Calculated properties

Q: What does MACE-MPA-0 (machine-learned potential) give for Hf₂CTa (Imm2, No. 44)?
A: The cell volume per atom is 16.5 Å3/atom.

Q: What does DFT-PBEsol give for Ba₂FeSnO₆ (P4/mmm, No. 123)?
A: The cell volume per atom is 13.1 Å3/atom.

Q: What does BKS (force field) give for alpha-quartz silicon dioxide (P3₂21, No. 154) (under biaxial strain of -2% in the (0001) plane)?
A: The cell volume per atom is 12.3 Å3/atom.
Measurements on unstrained SiO2 (P3221) find a volume of 12.58 Å³/atom (298 K, diffraction).

Q: What does DFT-PBE give for austenite (iron) (remark: not the ground state)?
A: The cell volume per atom is 10.5 Å3/atom.
Experimentally, Fe (Fm-3m) has a volume of 11.58 Å³/atom (diffraction).

Q: What does DFT (LDA) give for Ca2SSe (P-6m2)?
A: The cell volume per atom is 28.2 Å3/atom.

Q: What does PBE+D3(BJ) give for Sn3SiSe8 (P-3m1)?
A: The cell volume per atom is 24.3 Å3/atom.

Task: estimate the SevenNet-l3i5+D3(BJ) (machine-learned potential) result for W3MoSe6Te2 (Pm) (-2.4% biaxial strain in the (001) plane).
Answer: cell volume per atom 20.6 Å3/atom

Task: estimate the DFT-PBE result for In2PSb (P-4m2).
Answer: cell volume per atom 31.2 Å3/atom

Task: estimate the MACE-MPA-0 (machine-learned potential) result for CoNi2B3 (C2/m).
Answer: cell volume per atom 7.9 Å3/atom

Q: What does PET-MAD-S 1.6 (machine-learned potential) give for SnSiO4 (P21/c) (at 8 GPa)?
A: The cell volume per atom is 9.4 Å3/atom.

Task: estimate the MACE-MPA-0 (machine-learned potential) result for BaMnSe₂ (R3̄m, No. 166) (under an applied pressure of 6 GPa).
Answer: cell volume per atom 25.1 Å3/atom

Q: What does DFT (r2SCAN) give for K₃InF₆ (Fm3̄m, No. 225)?
A: The cell volume per atom is 18.6 Å3/atom.
In experiments on K3InF6 (Fd-3), the volume is 17.36 Å³/atom (diffraction).